{"compound": "magnesium nickel oxide MgNiO2", "space_group": "R-3m", "method": "PBEsol", "cell volume per atom [Å³/atom]": 9}
{"compound": "Ga8 S2 Se3 Te3", "space_group": "Pm", "method": "PBE+D3(BJ)", "shortest Se–X distance (X in the first shell) [Å]": 2.469, "longest center-to-vertex distance in the Se coordination polyhedron [Å]": 2.527}
{"compound": "SnSi3O8", "space_group": "Immm", "method": "HSE06", "calculated smallest valence-to-conduction band gap at the same k-point [eV]": 5.710}
{"compound": "FeSe", "system": "sheet", "method": "PBEsol", "remark": "doubtful", "lowest Γ-point phonon frequency excluding acoustic modes (imaginary reported as negative) [cm-1]": 147.2}
{"compound": "SnSi4C5", "space_group": "P3m1", "method": "rev-vdW-DF2", "harmonic average of the effective mass of holes over crystal directions [m_0]": 0.607}
{"compound": "In2 S1 Se1", "space_group": "Pmn2_1", "method": "MACE-MPA-0 (machine-learned potential)", "cell volume per atom [Å³/atom]": 27}
{"compound": "intermetallic W2NbAl9", "space_group": "P-1", "method": "MACE-MPA-0 (machine-learned potential)", "remark": "doubtful", "GH [GPa]": 86.37, "E_Hill [GPa]": 219.4, "Poisson's ratio νH in the Hill approximation": 0.270, "polycrystalline longitudinal sound velocity [km/s]": 6.427, "transverse sound velocity vt of the polycrystalline aggregate [km/s]": 3.606, "elastic-constant Debye temperature TD [K]": 488.2}
{"compound": "CdSnO2", "space_group": "Pm", "method": "PET-MAD-S 1.6+D3(BJ) (machine-learned potential)", "cell volume per atom [Å³/atom]": 17}
{"compound": "Be2 Cl1 Lu1 N2", "space_group": "P-6m2", "method": "PBE", "conduction-band effective mass [m_0]": 0.91}
{"compound": "IrSb3", "space_group": "Im-3", "system": "-0.8% uniaxial strain along [111]", "method": "PBEsol", "cell volume per atom [Å³/atom]": 25, "expt.": "unstrained IrSb3 (Im-3): volume 24.73 Å³/atom (diffraction)"}
{"compound": "GaAlPSb", "space_group": "Pmm2", "method": "PBE", "cell volume per atom [Å³/atom]": 25}
{"compound": "Cd2 Se1 Te1", "space_group": "R3m", "system": "biaxially strained by -2% in the (0001) plane", "method": "PBE", "total energy per atom referenced to zero strain [meV per atom]": 5.903, "average in-plane normal stress (+ tensile, − compressive) [GPa]": -1.461}
{"compound": "3C-GeC", "system": "biaxially strained by -1.5% in the (110) plane", "method": "PBEsol", "cell volume per atom [Å³/atom]": 12}
{"compound": "S3 Se1 Sn2", "space_group": "P3m1", "method": "MACE-MPA-0+D3(BJ) (machine-learned potential)", "remark": "without LO-TO splitting", "highest Γ-point phonon frequency [cm-1]": 340}
{"compound": "InFeO3", "space_group": "R32", "method": "SevenNet-0 (machine-learned potential)", "GH [GPa]": 57.36, "E_Hill [GPa]": 154.2, "Poisson's ratio νH in the Hill approximation": 0.344, "polycrystalline longitudinal sound velocity [km/s]": 6.306, "transverse sound velocity vt of the polycrystalline aggregate [km/s]": 3.073, "elastic-constant Debye temperature TD [K]": 449.5}
{"compound": "PtTl4", "space_group": "Im-3m", "system": "at 4 GPa", "method": "r2SCAN", "cell volume per atom [Å³/atom]": 27}
{"compound": "indium gallium sulfide InGaS2", "system": "2D sheet", "method": "r2SCAN+rVV10", "calculated smallest valence-to-conduction band gap at the same k-point [eV]": 2.672}
{"compound": "Ga6P4SbAs", "space_group": "Cm", "method": "PET-OMAD-S+D3(BJ) (machine-learned potential)", "cell volume per atom [Å³/atom]": 21}
{"compound": "sodium mercury iodide Na2HgI4", "space_group": "I-4", "system": "biaxially strained by +2% in the (001) plane", "method": "r2SCAN+D3(BJ)", "calculated smallest valence-to-conduction band gap at the same k-point [eV]": 2.702}
{"compound": "In3GaSe4", "space_group": "P3m1", "system": "-0.5% uniaxial strain along [1-100]", "method": "MACE-MPA-0+D3(BJ) (machine-learned potential)", "cell volume per atom [Å³/atom]": 29}
{"compound": "S1 Se1 Zn2", "space_group": "P3m1", "system": "biaxially strained by +2% in the (0001) plane", "method": "r2SCAN", "total energy per atom referenced to zero strain [meV per atom]": 6.819, "average in-plane normal stress (+ tensile, − compressive) [GPa]": 2.797}
{"compound": "intermetallic NiCu", "space_group": "P-3m1", "method": "PBE", "remark": "doubtful: it includes the strain energy of another functional's geometry", "enthalpy of formation [eV per atom]": 0.1}
{"compound": "Ba2AgSb", "space_group": "Fm-3m", "system": "+1% biaxial strain in the (110) plane, other dimensions held", "method": "PBE+D3(BJ)", "remark": "without LO-TO splitting", "highest Γ-point phonon frequency [cm-1]": 94}
{"compound": "LiInO2", "space_group": "I41/amd", "system": "+2.4% biaxial strain in the (001) plane, other dimensions held", "method": "PBEsol", "conduction-band effective mass [m_0]": 0.28}